Computed values

- honeycomb lithium iridate: vdW-DF-cx local spin moment on Ir 0.50 Bohr magnetons; vs observed: ordered moment 0.4 μB (for Ir, 5.9 K, neutron powder diffraction)
- IrZr (#221): vdW-DF3-opt2 local spin moment on Ir 0.00 Bohr magnetons
- barium iridium trioxide (#221): rVV10 local spin moment on Ir 0.00 Bohr magnetons
- honeycomb sodium iridate: SCAN local spin moment on Ir 0.45 Bohr magnetons; vs observed: ordered moment 0.22 μB (single crystal, for Ir, single-crystal neutron diffraction)